| Formula | Space group | Theory | Mean atomic volume [Å^3/atom] | measured |
|---|---|---|---|---|
| BaBe₂Sb₂ | No. 164 | r2SCAN+rVV10 | 25.2 | - |
| FeSnSe₂ | No. 59 | r2SCAN | 26.1 | - |
| ScCrC₂ | No. 59 | PBEsol | 9.9 | - |
| Na₁₆PdO₇ | No. 225 | r2SCAN | 15.2 | - |
| chalcopyrite AgInSe2 | I-42d | HSE06+D3 | 26.9 | volume 27.00 Å³/atom (diffraction) |
| Tl8B2Se6BrCl | R3m | r2SCAN | 30.9 | - |
| La4O5Se | P-3m1 | r2SCAN | 18.5 | - |
| SbC2H2I3 | R-3m | r2SCAN+D4 | 27.1 | - |
| LiBeB₂ | No. 63 | r2SCAN+rVV10 | 8.1 | - |
| K2In2Al3F13 | P-1 | r2SCAN+rVV10 | 14.2 | - |
| NaSbSe₂ | No. 7 | r2SCAN+rVV10 | 27.1 | - |
| CsSn₂IBr₄ | No. 140 | r2SCAN+rVV10 | 36.5 | - |
| Li₁₂RaHg | No. 226 | r2SCAN | 24.6 | - |
| ReBeB₂ | No. 187 | r2SCAN | 9.0 | - |
| Ca₂CdAs₂ | No. 36 | r2SCAN+rVV10 | 25.0 | volume 25.44 Å³/atom (296 K, diffraction) |
| Ba₂Pd | No. 139 | r2SCAN | 40.4 | - |
| Sc₃PO₃ | No. 194 | r2SCAN | 14.0 | - |
| CaAu₃P₂ | No. 194 | r2SCAN+rVV10 | 21.4 | - |
| NaBiCl₄ | No. 88 | r2SCAN | 26.0 | - |
| ZnC2H5Cl | Pmn21 | r2SCAN+rVV10 | 10.8 | - |
| LuAlCO | No. 186 | r2SCAN | 12.7 | - |
| LiCdBO3 | P-6 | HSE06 | 10.9 | volume 10.83 Å³/atom (diffraction) |
| SrZnSbH | P3m1 | r2SCAN+rVV10 | 21.0 | - |
| LiBaCl₃ | No. 167 | r2SCAN | 23.8 | - |